DFT results

Task: estimate the DFT (PBEsol) result for triclinic Ga2Ag2SSe3 (space group P1, No. 1) (P1 site ordering, fraction of unlike pairs = 67%).
Answer: V/N 23 Å³ per atom

Task: estimate the PET-OMAD-S (machine-learned potential) result for Zn2Pb3SnS6 (space group P3m1) (remark: without LO-TO splitting).
Answer: highest phonon wavenumber at q = 0 (without LO–TO splitting) 256 cm⁻¹

Q: What does MS-PBEl give for orthorhombic Ni3TaSi5 (space group Imm2, No. 44)?
A: The density of states N(E) averaged over approximately E_F ± 0.2 eV is 0.447 states/eV per atom.

Q: What does DFT (PBEsol) give for cubic AlAgNiTi (space group F-43m, No. 216)?
A: The E_form is -0.2 eV atom⁻¹.

Q: What does PET-OMat-S (machine-learned potential) give for Ta2Se3 (space group P21/m) (+3% biaxial strain in the (001) plane)?
A: The strain energy is 10.21 meV/atom and the average in-plane stress (tensile positive) is 2.414 GPa.

Q: What does DFT (r2SCAN) give for monoclinic La8As2Te4SeS (space group C2/m, No. 12)?
A: The θ_D from elastic constants is 248.4 K.

Task: estimate the DFT (LDA) result for orthorhombic GaInAg4 (space group Cmcm, No. 63) (under biaxial strain of -1.5% in the (100) plane).
Answer: density of states N(E) averaged over approximately E_F ± 0.4 eV 0.235 states/eV per atom

Q: What does AM05 give for monoclinic ZnMgSiO4 (space group Cm, No. 8)?
A: The hole eff. mass (directional harmonic avg.) is 1.692 m_e.

Q: What does v2-sregTM give for TiRuBi2O8 (space group Amm2)?
A: The calculated VBM–CBM gap is 0.0 eV.

Task: estimate the DFT (PBEsol) result for antiperovskite Cu4N (space group Pm-3m, No. 221).
Answer: Poisson's ratio (Voigt–Reuss–Hill average) 0.347, longitudinal wave velocity of the polycrystalline aggregate 5.450 km s⁻¹, transverse elastic wave velocity in the polycrystal 2.636 km s⁻¹ and θ_D from elastic constants 396.4 K

Q: What does DFT (PBEsol) give for hexagonal PbInSb (space group P6_3mc, No. 186)?
A: The V/N is 30 Å³ per atom.

Task: estimate the WC result for AgHF2 (space group P63/mmc) (+1.6% biaxial strain in the (0001) plane).
Answer: hole eff. mass (directional harmonic avg.) 4.801 m_e

Task: estimate the DFT (r2SCAN) result for NbTi2S2Se4 (space group P3m1).
Answer: density of states N(E) averaged over approximately E_F ± 0.2 eV 0.398 states/eV per atom

Q: What does HSE03 give for Ca2Al2Te5 (space group P-3m1) (-0.8% biaxial strain in the (0001) plane)?
A: The calculated direct gap E_g,dir is 0.953 eV.

Task: estimate the hybrid DFT (HSE06) result for tetragonal dihafnium silicide (space group I4/mcm, No. 140) (-1.5% [100] uniaxial strain).
Answer: calculated VBM–CBM gap 0.0 eV

Measurements on MoS2 (R3m) find a volume of 17.68 Å³/atom (diffraction).
Q: What does rev-vdW-DF2 give for MoS2 (space group P63mc)?
A: The V/N is 17 Å³ per atom.

Task: estimate the DFT (LDA) result for AsSb (space group P63mc).
Answer: density of states N(E) averaged over approximately E_F ± 0.2 eV 0.361 states/eV per atom and average band velocity magnitude at E_F 4.225 10⁵ m/s

Task: estimate the revTPSS result for Fe2In (space group P-3m1) (on the lattice of Fe2Al).
Answer: net magnetization 1.5 μB/atom

Q: What does AK13 give for monoclinic AlGa2B2As5 (space group Cm, No. 8)?
A: The hole eff. mass (directional harmonic avg.) is 0.245 m_e.

When ZrS3 (P21/m) is measured, the hole mass is 0.49 m_e (along a, nano-ARPES).
Task: estimate the TPSS result for orthorhombic zirconium trisulphide (space group Cmcm, No. 63).
Answer: hole eff. mass (directional harmonic avg.) 1.019 m_e

Q: What does DFT (PBEsol) give for trigonal BiPbAu (space group P3m1, No. 156) (under biaxial strain of -1% in the (0001) plane)?
A: The density of states N(E) averaged over approximately E_F ± 0.2 eV is 0.478 states/eV per atom, the average band velocity magnitude at E_F is 9.721 10⁵ m/s and the average in-plane stress (tensile positive) is -0.213 GPa.

Task: estimate the DFT (PBEsol) result for monoclinic Zr3Cd2O8 (space group C2/m, No. 12) (remark: doubtful).
Answer: hole eff. mass (directional harmonic avg.) 1.716 m_e

Task: estimate the TM result for YAu2Al (space group Fm-3m).
Answer: V/N 19 Å³ per atom

Task: estimate the GW (G0W0 from PBE) result for WC-type vanadium(IV) carbide.
Answer: density of states N(E) averaged over approximately E_F ± 0.2 eV 0.719 states/eV per atom and spin polarization around the Fermi energy -5.70 %

Experimentally, Sb2Te3 (R-3m) has a shear modulus of 18 GPa (polycrystal, 300 K, resonant ultrasound), a Young's modulus of 45 GPa (polycrystal, 300 K, resonant ultrasound), a longitudinal speed of sound of 2900 m/s (bulk reference value), a transverse speed of sound of 1.75 km/s (polycrystal, 300 K, resonant ultrasound) and a Debye temperature of 160 K.
Task: estimate the PET-OMat-S (machine-learned potential) result for Sb2Te3 (space group Fdd2) (remark: doubtful: it relaxed to a cell whose proportions differ from the given one's by over 8%).
Answer: VRH shear modulus G 9.84 GPa, E_VRH 24.60 GPa, Poisson's ratio (Voigt–Reuss–Hill average) 0.250, longitudinal wave velocity of the polycrystalline aggregate 2.266 km s⁻¹, transverse elastic wave velocity in the polycrystal 1.308 km s⁻¹ and θ_D from elastic constants 130.7 K

Task: estimate the HSE03+SOC result for MgZr3Ir2NiGa2 (space group Amm2).
Answer: calculated VBM–CBM gap 0.0 eV

Task: estimate the MACE-MPA-0 (machine-learned potential) result for monoclinic AgCu2AsSeS3 (space group Cm, No. 8).
Answer: VRH shear modulus G 17.57 GPa, E_VRH 47.67 GPa, Poisson's ratio (Voigt–Reuss–Hill average) 0.356, longitudinal wave velocity of the polycrystalline aggregate 4.033 km s⁻¹, transverse elastic wave velocity in the polycrystal 1.905 km s⁻¹ and θ_D from elastic constants 232.1 K

Task: estimate the DFT (r2SCAN) result for trigonal In3Au2Ag6Pd (space group P3m1, No. 156) (in the unit cell of PdNi6Au2In3).
Answer: density of states N(E) averaged over approximately E_F ± 0.4 eV 0.234 states/eV per atom

Task: estimate the evGW0@r²SCAN result for SnSb2Te4 (space group R-3m) (-0.75% uniaxial strain along [1-100]).
Answer: calculated VBM–CBM gap 0.4 eV

Task: estimate the GW (G0W0 from HSE06) result for orthorhombic C4H11NO2Se (space group Pmn2_1, No. 31) (in the unit cell of C4H11NO2S).
Answer: calculated direct gap E_g,dir 7.632 eV

Task: estimate the PET-OMAD-S+D3(BJ) (machine-learned potential) result for tetragonal Ag4Cl2IBr (space group I-4, No. 82).
Answer: V/N 27 Å³ per atom

Task: estimate the r²SCAN+D3(BJ) result for P4S9 (space group P21/c) (+1% uniaxial strain along [100]) (remark: doubtful).
Answer: average electron effective mass 1.61 m_e